Calculated properties

We ran DFT (r2SCAN) on Na2LiGaF6 (Fm-3m) and found that its calculated bandgap energy is 7.0 eV.

When Cs2O (Fm-3m) (keeping the Rb2O lattice) is calculated with WC, the calculated bandgap energy is 1.8 eV. Measurements on Cs2O (R-3m) find a band gap of 2.1 eV (n-type, approximate).

We ran hybrid DFT (HSE06) on SrPt2In2 (I4/mmm) and found that its calculated bandgap energy is 0.0 eV.

When HfTiGe2O8 (I-4) is calculated with B3PW91, the calculated bandgap energy is 4.6 eV.

We ran HSE06+D3(BJ) on Sb2Se2Te (R-3m) (under uniaxial strain of -1% in the [11-20] direction) and found that its calculated bandgap energy is 0.4 eV.

When MgZn4SSe4 (R3m) (external pressure of 4.5 GPa) is calculated with hybrid DFT (HSE06), the calculated bandgap energy is 2.8 eV.

When LaMgZn2 (Amm2) is calculated with hybrid DFT (HSE06), the calculated bandgap energy is 0.0 eV. As measured, LaMgZn2 (phase not stated) has a band gap of 0 eV (a metal, no gap).

We ran DFT (LDA) on V3Mo3Al2C4 (P3m1) and found that its calculated bandgap energy is 0.0 eV.

We ran r²SCAN+D3(BJ) on CdMgS2 (Pmn21) and found that its calculated bandgap energy is 2.5 eV.

When K (Im-3m) (+1% biaxial strain in the (001) plane) is calculated with HISS, the calculated bandgap energy is 0.0 eV. In experiments on unstrained K (bcc, Im-3m), the band gap is 0 eV (a metal, no gap).

When FeMn (Pm-3m) is calculated with hybrid DFT (HSE06), the calculated bandgap energy is 0.0 eV.

We ran DD-RSH-CAM on Cs2Ge2TeSeS4 (P1) and found that its calculated bandgap energy is 3.4 eV.

We ran hybrid DFT (HSE06) on Hg3NBr3 (Pm) and found that its calculated bandgap energy is 1.2 eV.

When MgCdSSe (P3m1) (-1% isotropic strain within the (0001) plane) is calculated with hybrid DFT (HSE06), the calculated bandgap energy is 2.4 eV.

We ran HLE17 on ordered Zn0.75Hg0.25S (P-43m) and found that its calculated bandgap energy is 2.2 eV.

We ran HISS on Ga2GeS (I-42d) and found that its calculated bandgap energy is 2.0 eV.

When V5Cu (P2/m) is calculated with DFT (PBEsol), the calculated bandgap energy is 0.0 eV.

We ran DFT (LDA) on La2O3 (Pbcn) and found that its calculated bandgap energy is 3.8 eV. Measurements on La2O3 (P-3m1) find a band gap of 5.7 eV.

When Ba2SrH3O3Br3 (R3) (-1% uniaxial strain along [11-20]) is calculated with hybrid DFT (HSE06), the calculated bandgap energy is 5.5 eV.

When S (P3_221) (+1.5% [0001] uniaxial strain, lateral dimensions fixed) is calculated with GLLB-SC, the calculated bandgap energy is 3.5 eV. In the lab, unstrained S (Fddd) shows a band gap of 2.5 eV.

When zinc blende BP (F-43m) (-2.4% [001] uniaxial strain, lateral dimensions fixed) is calculated with optB88-vdW, the calculated bandgap energy is 1.1 eV. When unstrained BP (F-43m) is measured, the band gap is 2.0 eV (300 K).

When La2ScIn3Te6 (Cm) is calculated with hybrid DFT (HSE06), the calculated bandgap energy is 0.7 eV.

We ran DFT (LDA) on BaSiF6 (R-3m) and found that its calculated bandgap energy is 7.3 eV.

When perovskite KTaO3 (under uniaxial strain of -1% in the [111] direction) is calculated with v2-sregTM, the calculated bandgap energy is 2.3 eV. Experimentally, unstrained KTaO3 (perovskite, Pm-3m) has a band gap of 3.5 eV.